Calculated properties

GGA-PBEsol run on ferroelectric lithium niobate (space group R3c, rhombohedral), (11-20) surface, 5.1-Å-thick slab finished: ionization energy = 6.37 eV
LDA run on orthorhombic tungsten ditelluride, 2D sheet, 2L finished: work function = 4.64 eV; vs expt.: WTe2 (Pmn21): work function 4.9 eV ((001) face, laser ARPES)
GGA-PBE run on Ga2Al2N3P (space group Cm, monoclinic), neutral Vac_{N} (site 3 of 3), relative to the pure elements, supercell of 32 atoms finished: formation energy = 3.23 eV
r²SCAN run on Ni4CuAl5 (space group P4/m), neutral Ni vacancy, 30-atom cell, from the pure elements finished: formation energy = 1.14 eV
GGA-PBE run on Si7C5Ge2 (space group P1, triclinic), neutral Vac_{Si} (site 7 of 7), relative to the pure elements, supercell of 28 atoms finished: formation energy = 0.23 eV
HSE06@PBE run on Pb3SSeTe (space group P3m1, trigonal), (11-20) surface, 4.3-Å-thick slab finished: calculated band gap = 2.07 eV
LDA run on SnGeSSe (space group Pm, monoclinic), 2D sheet, 2L finished: calculated band gap = 0.78 eV
GGA-PBEsol run on YCl (space group R-3m), sheet, 3 layers finished: density of states within about 0.2 eV of the Fermi level = 1.773 states/eV per atom
r²SCAN run on AlAs (aluminum arsenide) finished: lattice constant a = 5.676 Å, density = 3.701 g/cm³, mean distance to the nearest neighbour = 2.458 Å, shortest distance between two atoms = 2.458 Å; vs expt.: a = 5.661 Å (zincblende, 298 K), density 3.7 g/cm³
GGA-PBEsol run on HfZrO4 (HZO) (space group Pmmn, orthorhombic), (1 0 0) surface, 7.2-Å-thick slab finished: electron affinity = 2.35 eV
r²SCAN run on Heusler TiCo2Sn, Al_{Sn}, on 1 of 8 sublattice sites finished: density of states within about 0.4 eV of the Fermi level = 0.282 states/eV per atom, spin polarisation near the Fermi level = 73.77 %, net spin moment of the cell = 15 μB, largest spin moment on one atom = 1.198 μB
GGA-PBEsol run on Ti (titanium) (space group Fm-3m, cubic), (1 1 0) surface, 5.7-Å-thick slab finished: surface energy = 2.10 J/m2; vs expt.: Ti (phase not stated): mean surface energy 1.69 J/m² (at melting point)
PBE+D3(BJ) run on Pt3TeSe5 (space group P3m1) (remark: doubtful: the average over energy may be far from the value at the Fermi level itself, and can even change the other way) finished: density of states within about 0.4 eV of the Fermi level = 0.291 states/eV per atom
GGA-PBEsol run on PdNiSi2 (space group Pmn2_1, orthorhombic), neutral Vac_{Si} (site 2 of 2), supercell of 32 atoms finished: density of states within about 0.4 eV of the Fermi level = 0.274 states/eV per atom
LDA run on L11 silver antimony telluride, neutral Ag_{i}, supercell of 28 atoms finished: density of states within about 0.4 eV of the Fermi level = 0.270 states/eV per atom
MS2 run on CsRbTl2Cl6 (space group F-43m) (remark: doubtful: it includes the strain energy of another functional's geometry) finished: formation energy = -1.36 eV/atom
GGA-PBEsol run on HfNbS4, 2D sheet, in-plane strain ε_xx = ε_yy = +1% finished: work function = 5.40 eV
PBE+D3(BJ) run on ZrTiBr2 (space group P3m1, trigonal), 2D sheet, 2L finished: density of states within about 0.2 eV of the Fermi level = 0.601 states/eV per atom
HSE run on MoW2Se3Te3, sheet finished: calculated band gap = 1.87 eV
PET-OMat-S (machine-learned potential) run on cubic ruthenium ditelluride finished: volume = 22.4 Å³/atom; vs expt.: volume 21.75 Å³/atom (diffraction)
r²SCAN run on HfZrTiGeO8 (space group I-4, tetragonal) finished: mean electron effective mass = 2.65 m_e
r²SCAN run on Ti4Ge3Si5 (space group C2, monoclinic), Sb_{Ge} (site 2 of 3), on 1 of 9 sublattice sites finished: substitution energy = 0.73 eV
GGA-PBEsol run on hcp rhodium, (0001) surface, 13.2-Å-thick slab finished: density of states within about 0.2 eV of the Fermi level = 1.792 states/eV per atom
r²SCAN run on cubic YSn3, neutral Y_{Sn}, supercell of 32 atoms finished: mean outward shift of the defect site's first shell of neighbours = 0.016 Å, largest shift of a host atom = 0.246 Å
r²SCAN run on NiS (nickel(II) sulfide) (space group Fm-3m, cubic), (1 1 0) surface, 13.2-Å-thick slab (remark: doubtful: it includes the strain energy of another functional's geometry) finished: surface energy = 0.88 J/m2
GGA-PBE run on HfTiTe3Se, 2D sheet finished: work function = 4.85 eV
r²SCAN run on Pb3Se2Te (space group Immm, orthorhombic), (0 0 1) surface, 13.2-Å-thick slab finished: mean distance to the nearest neighbour = 2.941 Å, distance between the film's outermost nuclei = 11.17 Å, shortest distance between two atoms = 2.889 Å
LDA run on Hf2CN (space group P4/mmm, tetragonal) finished: bulk modulus = 289 GPa
PBE0@PBE run on monoclinic arsenic triselenide (space group P2_1/c, monoclinic), 2D sheet, 3L finished: electron affinity = 3.28 eV
GGA-PBE run on MgMnS2 (space group Pm, monoclinic), neutral Vac_{S} (next to 3 Mg and 2 Mn), supercell of 32 atoms finished: net spin moment of the cell = 0.001 μB, largest spin moment on one atom = 4.174 μB
PET-OMAD-S+D3(BJ) (machine-learned potential) run on WMoSe4 (space group C2/m, monoclinic), 2D sheet, 1L finished: cleavage energy = 0.89 J/m2
HSE run on HfSnS4 (space group C2/m, monoclinic), 2D sheet, 2L finished: calculated smallest direct gap = 1.777 eV